First-principles data

According to HSE06+BSE, MgTa2O6 (C2/m) has a binding energy of the first direct exciton of 1.477 eV, a lowest optically allowed excitonic transition energy of 4.609 eV, a strong optical absorption onset E_onset at 10 μm⁻¹ of 4.985 eV, a reflectance R at λ = 589 nm of 11.80 % and a refractive index n (λ = 589 nm) of 2.046. Experiment gives MgTa2O6 (P42/mnm) a refractive index of 2.07 (in the basal plane, direct focusing in a polarizing microscope).
According to HSE06+BSE, C3H5NSe2 (P-1, No. 2) has a binding energy of the first direct exciton of 1.601 eV and a lowest optically allowed excitonic transition energy of 2.709 eV.
At the HSE06+BSE level, H2CdF4 (C2/m, No. 12) (at 5 GPa) shows a binding energy of the first direct exciton of 1.148 eV and a refractive index at λ = 589 nm from the Bethe–Salpeter equation of 1.544.
At the HSE06+BSE level, KAgC2N2 (R-3m, No. 166) (-2% uniaxial strain along [1-100]) shows a binding energy of the first direct exciton of 1.617 eV, a lowest optically allowed excitonic transition energy of 3.089 eV and a refractive index at λ = 589 nm from the Bethe–Salpeter equation of 1.818. In the lab, unstrained KAgC2N2 (P-31c) shows a refractive index of 1.6035 (at 589 nm, greatest principal value).
At the HSE06+BSE level, SrC4O4 (I4_1/amd, No. 141) (on the lattice of CaC4O4) shows a binding energy of the first direct exciton of 2.550 eV, a lowest optically allowed excitonic transition energy of 4.447 eV and a refractive index at λ = 589 nm from the Bethe–Salpeter equation of 1.806.
At the HSE06+BSE level, CdI2-type HfS2 (+1% uniaxial strain along [0001]) shows a binding energy of the first direct exciton of 0.272 eV and a lowest optically allowed excitonic transition energy of 2.486 eV.
At the HSE06+BSE level, C2H8FN4O4P (Cc) (-1.5% uniaxial strain along [001]) shows a binding energy of the first direct exciton of 3.016 eV, a lowest optically allowed excitonic transition energy of 4.808 eV and a refractive index at λ = 589 nm from the Bethe–Salpeter equation of 1.697.
According to HSE06+BSE, CaGeS2O8 (R-3m) has a binding energy of the first direct exciton of 0.736 eV, a lowest optically allowed excitonic transition energy of 4.537 eV and a refractive index at λ = 589 nm from the Bethe–Salpeter equation of 1.946.